Formula  Space group  System  Functional  Remark  Ionization potential [eV]  measured
HfTiSe4  -  sheet  r2SCAN  -  5.63  -
(11-20)-oriented HgZnSSe surface  P3m1  10.1 Å thick film  RPBE  -  5.40  -
β-Ga2O3  C2/m  (100) surface, 17.7 Å film  PBE+D3(BJ)  -  6.92  -
(10-10)-oriented SiC surface  P63/mmc  4.9 Å thick film  PBEsol  -  5.84  SiC (cubic, F-43m): ionisation energy = 7 eV (photoemission threshold)
(110)-oriented ordered Ge0.5Si0.5O2 surface  C2221  15.0 Å thick film  PBE0@PBE  -  10.05  -
Ga2SeS  P3m1  sheet, 1 layer  PBE+D3  doubtful  6.01  -
3R-MoSSe  R3m  2D sheet, 2L  PBE+D3(BJ)  doubtful  5.78  -
GaSe  P-6m2  sheet, 2 layers  r²SCAN+D3(BJ)  -  5.73  GaSe (P-6m2): ionisation energy = 5.4 eV (ultraviolet photoemission in ultrahigh vacuum)
NaSnP  P63mc  (11-20) surface, 7.9 Å film  PBE  -  3.74  -
Nb2S5  C2  (100) surface, 11.7 Å film  PBE  -  6.30  -
C  -  Ge substituting for C in a sheet, 1 in 32  PBEsol  doubtful  4.69  -
MgZnSSe  P3m1  (11-20) surface, 6.1 Å film  SCAN  -  6.30  -
BN  Fmm2  2D sheet, 1-layer  LDA  -  6.08  -
ScAlN2  Pmmn  (010) surface, 4.4 Å film  r2SCAN  -  3.99  -
(11-20)-oriented ordered Sn0.5Ge0.5 surface  R-3m  film thickness: 4.4 Å, termination: H  r2SCAN  -  5.14  -
HgGeSe2  Pmn21  (100) surface, 7.8 Å film  HSE06  -  5.98  -
C3Si  R3m  (11-20) surface, 8.5 Å film  r2SCAN  -  5.03  -
(100)-oriented In2PBr surface  Pmn21  8.3 Å thick film  PBEsol+D3(BJ)  -  4.73  -
ordered InSe0.5S0.5  -  Sb_Se center in a sheet, 1/8 substitution  HSE06  doubtful  6.22  -
(100)-oriented ordered MgSe0.4Te0.6 surface  C2/m  9.2 Å thick film  PBEsol  -  5.27  -
AsP  C2  2D sheet, 2L  PBE+D3  -  4.35  -
(001)-oriented rutile-type ZrO2 surface  -  6.5 Å thick film  PBE  -  6.29  -
(11-20)-oriented w-InN surface  -  7.2 Å thick film  r2SCAN  -  5.45  -
Bi2Te2S  -  V_Te^× center in a sheet, 35-atom supercell  PBE  -  5.17  -
(11-20)-oriented GaAlO3 surface  R-3  4.9 Å thick film  PBE0@PBE  -  8.50  -
WMoS3Se  Cm  sheet, 2 layers  HSE06@PBE  doubtful  5.84  -
(11-20)-oriented KNO3-III surface  -  8.3 Å thick film  PBE  -  5.92  -
(001)-oriented θ-Al2O3 surface  -  11.0 Å thick film  r2SCAN  -  6.85  -
HfSe2  -  2D sheet  HSE06+D3(BJ)-ATM  -  5.96  -
Bi2Sb2Se3Te3  -  sheet  WC  doubtful  5.61  -
(11-20)-oriented CSi3 surface  R3m  3.4 Å thick film  PBE+D3  -  5.02  -
(11-20)-oriented ordered In0.6Al0.4P surface  R3m  8.2 Å thick film  PBE  -  5.48  -